DFT results

AuCa$_2$ in I4/mmm by r²SCAN -> electrical resistivity at 300 K 13.0 uOhm cm
SnSi3O8 in C2/m by GGA-PBEsol -> volume 8.8 Å^3/atom
HfMnAu4 in C2/m, +4.5% shear strain between [010] and [100] by r²SCAN -> density of states N(E) averaged over approximately E$_F$ ± 0.2 eV 0.322 states/eV per atom, near-E$_F$ spin polarization 19.14 %, maximum local spin moment 4.348 μ_B, elastic strain energy 7.823 meV atom⁻¹, shear stress component 3.121 GPa
SrTa2O6 in P4/mmm by evGW0@PBEsol -> calculated energy band gap 3.84 eV [experimental value: SrTa2O6 (Pnma): band gap 4.4 eV (powder, diffuse-reflection absorption spectroscopy)]
SnTaTi$_2$ in Fm-3m by HSE -> calculated energy band gap 0.00 eV
CoIr$_5$ in P4/mmm by HISS -> volume 13.8 Å^3/atom
TiFeF$_6$ in P-1 by PBEsol+DMFT (remark: not the ground state) -> max. long-lived d moment (PM state) 3.888 μ_B, maximum instantaneous local moment of a d shell 3.903 μ_B
PtBaTeO$_6$ in P312 by PET-OMat-S (machine-learned potential) (remark: without LO-TO splitting) -> highest phonon wavenumber at q = 0 (without LO–TO splitting) 630 cm⁻¹
β-Ge$_3$N$_4$, +1.2% shear strain between [1-100] and [11-20] by r²SCAN -> static k value 9.3 [experimental value: Ge3N4 (phase not stated): static permittivity 6.5 (film)]
Zn$_4$Cd$_2$MgO$_7$ in R3m by rev-vdW-DF2 -> calculated energy band gap 0.23 eV
SnInTi$_6$ in Pm-3 by r²SCAN -> volume 17.9 Å^3/atom
BiSbTe$_2$Br$_2$ in Pm, on the lattice of BiSbTe2I2 by rVV10 (remark: without LO-TO splitting) -> highest phonon wavenumber at q = 0 (without LO–TO splitting) 160 cm⁻¹
HfSiS$_4$ in I4$_1$/amd by GGA-PBEsol -> hole conductivity effective mass (directional harmonic mean) 0.951 m_e, polycrystalline shear modulus in the Voigt-Reuss-Hill approximation 45.41 GPa, VRH-averaged elastic modulus E 117.3 GPa, stiffness matrix element C11 158.8 GPa, stiffness matrix element C12 31.50 GPa
RhNaRb$_2$F$_6$ in Fm-3m by DFT-LDA -> volume 14.1 Å^3/atom [experimental value: volume 15.31 Å³/atom (diffraction)]
Ta$_4$Sr$_2$Ca$_5$BaO$_{18}$ in P-6 by MACE-MPA-0 (machine-learned potential) (remark: doubtful: the cell and its end members may not have kept one structure) -> alloy formation enthalpy from the P63/m parent compounds Ba$_3$SrTa$_2$O$_9$ and Ca$_3$SrTa$_2$O$_9$ -1.887 meV atom⁻¹
InAg$_2$Hf in Fm-3m by r²SCAN (remark: doubtful: two programs disagree under PBEsol) -> electrical resistivity at 300 K 18.8 uOhm cm